ordered Sn0.75Si0.25C in P-43m, #215 ((001)-plane biaxial strain: -0.5%) was studied in RPBE, where its mean atomic volume equals 15 Å3/atom.
Within MACE-MPA-0 (machine-learned potential), HfZrO4 in P21 (+1.5% biaxial strain in the (010) plane) is found to have a mean atomic volume of 12 Å3/atom.
Within PBE+U, the strontium manganese rhenium oxide Sr4MnRe2O12 in R3m, #160 is found to have a mean atomic volume of 14 Å3/atom.
Within DFT-PBEsol, ordered Ge0.5Si0.5O2 in Cc, #9 is found to have a mean atomic volume of 15 Å3/atom.
the yttrium scandium aluminum nitride YSc2AlN4 in Cccm, #66 was studied in PET-OMAD-S+D3(BJ) (machine-learned potential), where its mean atomic volume equals 11 Å3/atom.
Within PET-OMAD-S+D3(BJ) (machine-learned potential), antifluorite lithium selenide is found to have a mean atomic volume of 16 Å3/atom. When it is measured, the volume is 18.05 Å³/atom (diffraction).
Within DFT-PBEsol, Cd2HgS2Se in P3m1 is found to have a mean atomic volume of 26 Å3/atom.
Within optB88-vdW, GeSSe in P3m1, #156 is found to have a mean atomic volume of 22 Å3/atom.
the Fe-Pt-Ni compound FePtNi6 in P4/mmm, #123 (-0.75% uniaxial strain parallel to [001]) was studied in SevenNet-0 (machine-learned potential), where its mean atomic volume equals 12 Å3/atom.
AsTe in P63/mmc, #194 (initially NiAs-type) was studied in DFT-r2SCAN, where its mean atomic volume equals 26 Å3/atom.
Within DFT-PBE, the dysprosium cobalt arsenide Dy3Co3As4 in I-43d, #220 is found to have a mean atomic volume of 18 Å3/atom.
SnSi9C2 in Cm was studied in DFT-PBEsol, where its mean atomic volume equals 17 Å3/atom.
the vanadium tin sulfide VSnS4 in P2/m, #10 (+0.8% uniaxial strain parallel to [001]) was studied in PBE+D3(BJ), where its mean atomic volume equals 20 Å3/atom.
wurtzite HgTe in P63mc (+2.4% biaxial strain in the (11-20) plane) was studied in Stillinger-Weber (force field), where its mean atomic volume equals 34 Å3/atom. Experimentally, unstrained HgTe (F-43m) has a volume of 34.01 Å³/atom (diffraction).
Within DFT-PBE, fluorite-type NbH2 in Fm-3m is found to have a mean atomic volume of 8 Å3/atom. Experiment gives NbH2 (Fm-3m) a volume of 7.92 Å³/atom (diffraction).
the lanthanum titanium bismuth oxide LaTi2BiO6 in Cm, #8 was studied in DFT-PBEsol, where its mean atomic volume equals 12 Å3/atom.
LiGaAs2O7 in C2, #5 was studied in PET-OMat-S (machine-learned potential), where its mean atomic volume equals 12 Å3/atom.
Within DFT-PBEsol, hafnium disulfide (HfS2) in P21/c, #14 is found to have a mean atomic volume of 19 Å3/atom.
Within DFT-PBE, Ta2VN3 in P-6 (-1.5% biaxial strain in the (0001) plane) is found to have a mean atomic volume of 11 Å3/atom.
SnMoS2Se2 in P3m1, #156 ((0001)-plane biaxial strain: -0.8%) was studied in PBE+D3(BJ), where its mean atomic volume equals 20 Å3/atom.
Al4N3F3 in C2, #5 was studied in DFT-PBEsol, where its mean atomic volume equals 10 Å3/atom.
Within DFT-r2SCAN, B11 TiCu is found to have a mean atomic volume of 14 Å3/atom. In the lab, TiCu (P4/nmm) shows a volume of 14.22 Å³/atom (diffraction).
Within DFT-PBE, the hafnium iron selenide HfFeSe in F-43m, #216 (+1.2% uniaxial strain parallel to [111]) is found to have a mean atomic volume of 16 Å3/atom.
the W-Mo compound WMo6 in R-3, #148 ((0001)-plane biaxial strain: -1%) was studied in EAM (force field), where its mean atomic volume equals 16 Å3/atom.